Computed values

When BaSiO3 (barium metasilicate) [R-3m] is calculated with HSE06, the calculated direct band gap is 5.59 eV and the calculated band gap with SOC is 5.32 eV.
We ran HSE06 on InNaSb2 [P-421m] and found that its calculated direct band gap is 1.24 eV.
We ran HSE06 on Os2Ru2Sn2TaY [P-4m2] and found that its calculated direct band gap is 0.77 eV.
When AsP [P3m1] is calculated with HSE06, the calculated direct band gap is 2.43 eV and the calculated band gap with SOC is 0.95 eV. In experiments on AsP (alloy, Cmce), the band gap is 0.23 eV (FTIR absorption). In experiments on P0.5As0.5 (alloy, Cmce), the band gap is 0.26 eV (absorption edge from polarised infrared reflection).
When Li2Mg2S3 [Imm2] is calculated with HSE06+D3, the calculated direct band gap is 4.69 eV, the density ρ is 2.00 g/cc and the energy above the convex hull of competing phases is 112 meV/atom.
We ran HSE06 on In2RhTa3O6F12 [P-3] and found that its calculated direct band gap is 4.35 eV and its calculated band gap with SOC is 4.29 eV.
We ran r2SCAN+U on Cu3V2O8 [P21/c] and found that its calculated direct band gap is 1.89 eV.
We ran HSE06 on Ga4Te5 [R32] and found that its calculated direct band gap is 1.05 eV.
When As2Li3Y [P-3m1] is calculated with r2SCAN, the calculated direct band gap is 1.51 eV.
We ran B3LYP on Al3B2Li5Te10 [I-42d] and found that its calculated direct band gap is 3.32 eV, its calculated band gap with SOC is 2.98 eV, its density ρ is 4.12 g/cc and its energy above the convex hull of competing phases is 91 meV/atom.
When CuGe5Ni4ScTi4 [I-4] is calculated with HSE06, the calculated direct band gap is 0.97 eV, the density ρ is 6.55 g/cc and the energy above the convex hull of competing phases is 62 meV/atom.
We ran HSE06 on KNbS2 [P-6m2] and found that its calculated direct band gap is 1.55 eV.
When GaN5Th3 [Pnma] (ISPIN = 1) is calculated with r2SCANh, the calculated direct band gap is 2.35 eV and the density ρ is 10.56 g/cc.
We ran HSE06 on Cu3KP2Rb2 [R-3m] and found that its calculated direct band gap is 2.12 eV and its calculated band gap with SOC is 2.12 eV.
We ran HSE06 on InK3Sb2 [Ibam] and found that its calculated direct band gap is 1.45 eV.
When AlGe8Sb [Pmn21] is calculated with HSE06, the calculated direct band gap is 0.73 eV.
When 4H-gallium phosphide is calculated with HSE06, the calculated direct band gap is 2.33 eV and the calculated band gap with SOC is 2.18 eV. In the lab, GaP (F-43m) shows a smallest direct gap of 2.77 eV (298 K, spectroscopic ellipsometry). In the lab, GaP (phase not stated) shows a band gap of 2.26 eV (near room temperature).
We ran r2SCANh on monoclinic lanthanum dititanate and found that its calculated direct band gap is 4.24 eV, its calculated band gap with SOC is 4.21 eV, its density ρ is 5.80 g/cc and its energy above the convex hull of competing phases is -27 meV/atom. In the lab, La2Ti2O7 (P21) shows an optical gap of 4.0 eV and a density of 5.78 g/cm³ (monoclinic layered perovskite, theoretical density from unit cell).
When CsGaSi7Te12 [P1] is calculated with HSE06, the calculated direct band gap is 2.47 eV, the calculated band gap with SOC is 2.43 eV, the density ρ is 3.36 g/cc and the energy above the convex hull of competing phases is 22 meV/atom.
When BS (boron monosulfide) [R-3m] is calculated with HSE06, the calculated direct band gap is 3.99 eV.
We ran HSE06 on BGdO5Si [P21/c] and found that its calculated direct band gap is 7.23 eV and its calculated band gap with SOC is 6.90 eV.
We ran r2SCANh on wurtzite gallium arsenide and found that its calculated direct band gap is 1.50 eV, its density ρ is 5.31 g/cc and its energy above the convex hull of competing phases is 12 meV/atom. Experiment gives GaAs (sphalerite, F-43m) a band gap of 1.43 eV (at Γ). Experiment gives GaAs (zincblende, F-43m) a density of 5.32 g/cm³ (300 K).
When Ni2O3 [R-3] is calculated with r2SCAN+U, the calculated direct band gap is 0.73 eV.
We ran r2SCANh on Ge3Si [P3m1] and found that its calculated direct band gap is 0.76 eV, its calculated band gap with SOC is 0.67 eV, its density ρ is 4.67 g/cc and its energy above the convex hull of competing phases is 24 meV/atom.
We ran HSE06 on 2H-LiNbS2 [P63/mmc] and found that its calculated direct band gap is 1.95 eV.
When CuTaSe2 [P63mc] is calculated with HSE06, the calculated direct band gap is 1.51 eV.
We ran HSE06 on As4B30PSi4 [P-1] and found that its calculated direct band gap is 3.48 eV.
When I2NbS [P1] is calculated with r2SCAN+rVV10, the calculated direct band gap is 0.78 eV.
When NbReS4 [Pmma] is calculated with HSE06+D3, the calculated direct band gap is 1.90 eV, the density ρ is 6.62 g/cc and the energy above the convex hull of competing phases is -90 meV/atom. In experiments on NbReS4 (alloy, P-6m2), the optical gap is 1.03 eV (1 layer, FTIR absorption onset).
When AsLiO5Pt [P-1] is calculated with HSE06, the calculated direct band gap is 3.78 eV.
We ran HSE06 on Cu2InS4Sb [Cmc21] and found that its calculated direct band gap is 1.18 eV.
We ran HSE06 on GaRbSb4 [Pnma] and found that its calculated direct band gap is 0.87 eV.